Ca3GeO (Imma) (-1% uniaxial strain along [100]) was studied in HSE06, where its V/N equals 21 Å3/atom. Measurements on unstrained Ca3GeO (Pm-3m) find a volume of 21.14 Å³/atom (diffraction).
rhombohedral Cs3MoO3Br3 (R3, no. 146) was studied in HSE06, where its V/N equals 32 Å3/atom.
Within BEEF-vdW, trigonal PbSi4C (P3m1, no. 156) is found to have a V/N of 19 Å3/atom.
Within r2SCAN, WMo2Al8 (C2/m) is found to have a V/N of 15 Å3/atom.